Computed values

compound, symmetry, system, expt., theory, remark, calculated energy band gap [eV]
In2S3, "R-3m, rhombohedral", -, "In2S3 (I41/amd): band gap = 2.12 eV (powder, optical characterisation)", HSE06+D3(BJ), -, 1.47
Au4MnNiGe2S8, "Amm2, orthorhombic", -, -, hybrid DFT (HSE06), -, 0.00
VFePd4, "Cmmm, orthorhombic", -, -, DFT-LDA, doubtful, 0.00
InS2, "P-3m1, trigonal", -, -, DFT (PBEsol), -, 0.00
Cr3FeCo4, "I4/mmm, tetragonal", -, -, DFT (r2SCAN), doubtful, 0.00
Mg2CdS2Te, "Cmc21, orthorhombic", +4.5% equibiaxial strain in (001), -, r²SCANh, -, 2.82
Pt3Cu5, "I-4m2, tetragonal", -, -, hybrid DFT (HSE06), -, 0.00
AuPd4In, "Cmmm, orthorhombic", -, -, DFT (PBEsol), -, 0.00
LiHfPtGa, "F-43m, cubic", -, -, hybrid DFT (HSE06), -, 1.82
α-SeO2, -, uniaxial strain ∥ [100]: -2.4%, -, r²SCAN+D3(BJ), -, 3.91
hexagonal WC, "P-6m2, hexagonal", uniaxial strain ∥ [1-100]: +1.2%, "unstrained WC (P-6m2): band gap = 0 eV (a metal, no gap)", MN15-L, -, 0.00
Bi2Sb4SeTe8, Cm, +3.6% biaxial strain in the (001) plane, -, HSE06+D3, -, 0.40
TiNb11, "Cmmm, orthorhombic", -, -, HISS, -, 0.00
Co3NiAl2, "Cm, monoclinic", +0.8% equibiaxial strain in (100), -, HSEsol, -, 0.00
Li2HPSe4, "P1, triclinic", -, -, evGW@r²SCAN, -, 3.76
PdIn, "Pm-3m, cubic", +1.5% equibiaxial strain in (111), "unstrained PdIn (B2, Pm-3m): band gap = 0 eV (a metal, no gap)", vdW-DF-cx, -, 0.00
C6H5ClN2, "P-1, triclinic", at a pressure of 6 GPa, -, r²SCAN+D3(BJ), -, 2.36
TaP, "P63/mmc, hexagonal", -, "TaP (I41md): band gap = 0 eV (metallic, no gap)", DFT-LDA, -, 0.00
Li4Cl2IBr, I-4, -, -, DFT (PBEsol), -, 4.58
C10H8Br2F2N2Ni, "P-1, triclinic", at a pressure of 0.5 GPa, -, hybrid DFT (HSE06), -, 3.63
Zn5Te2SSe2, "P1, triclinic", "ordering with P1 symmetry, 39% of pairs unlike", -, GW (G0W0 from r²SCAN), -, 2.35
K2Li2HfSe4, "C2/m, monoclinic", -, -, rev-vdW-DF2, -, 1.09
Cs2ScRuO6, Fm-3m, -, -, LDA (VWN), -, 0.00
Cs2RhCl5, "P4/mmm, tetragonal", -, -, hybrid DFT (HSE06), doubtful, 1.15
Br3F, Cmc21, -, -, HSE06+D3, -, 3.02
Mg2YSbO6, "R3, rhombohedral", -, -, DD-PBE0, -, 6.15
C34H26, "P-1, triclinic", at a pressure of 0.5 GPa, -, HSE06+D3(BJ), -, 2.26
B1 ZnTe, -, -, "ZnTe (cubic, F-43m): band gap = 2.26 eV (300 K)", v2-sregTM, -, 0.00
Cd3Be2Se4Te, R3m, -, -, DFT (PBEsol), doubtful: the gap is so narrow that the bands may be crossed or inverted, 0.07
Hf2TiIrO8, C2/m, -4.5% biaxial strain in the (001) plane, -, DFT-LDA, -, 0.00
BaAg2As2, "I4/mmm, tetragonal", -, -, hybrid DFT (HSE06), -, 0.00
α-Bi2SeO5, "Aem2, orthorhombic", sheared by +3.6% between the [001] and [100] axes, -, DD-RSH-CAM, -, 4.96